tetragonal AgIn5Te8 in No. 111
functional: DD-r2SCANH with spin-orbit coupling
theoretical energy gap: 1.04 eV
lab value: band gap 1.11 eV (optical)

TlAs in F-43m
functional: HSE06
theoretical energy gap: 0.00 eV

orthorhombic HfNb2P in No. 63
functional: r2SCAN
theoretical energy gap: 0.00 eV

Zn2TiO4 in P4322
functional: HSE06
theoretical energy gap: 4.24 eV
lab value: Zn2TiO4 (cubic inverse spinel, Fd-3m): optical gap 3.44 eV (direct Tauc plot, phase assigned within multiphase powder, diffuse reflectance Tauc plot)

orthorhombic Zn4MnSe4S in No. 44
functional: r2SCAN
theoretical energy gap: 2.07 eV

orthorhombic K2AgVSe4 in No. 70
functional: HSE06
theoretical energy gap: 1.94 eV

trigonal Sc2In4O9 in No. 165
functional: HSE06
theoretical energy gap: 4.07 eV

monoclinic KHgSbS3 in No. 15
functional: r2SCAN
theoretical energy gap: 2.08 eV

tetragonal GeSiO4 in No. 82
functional: r2SCAN
theoretical energy gap: 5.59 eV

orthorhombic Rb2WSe4 in No. 62
functional: r2SCAN+rVV10
theoretical energy gap: 1.55 eV

rhombohedral ZnBeS2 in No. 160
functional: DD-RSH-CAM with spin-orbit coupling
theoretical energy gap: 4.49 eV

MgZn2Se3 in Cc
functional: DD-RSH-CAM with spin-orbit coupling
theoretical energy gap: 3.33 eV

Cs3TmS3 in C2/m
functional: HSE06
remark: 4f levels left out
theoretical energy gap: 3.47 eV

Magnéli phase V5O9 in P-1
functional: r2SCANh
theoretical energy gap: 0.86 eV
lab value: band gap 0.2 eV

orthorhombic BaLaGaO4 in No. 19
functional: HSE06
theoretical energy gap: 5.66 eV

orthorhombic Mg2InAsN4 in No. 31
functional: G0W0 with spin-orbit coupling
theoretical energy gap: 3.29 eV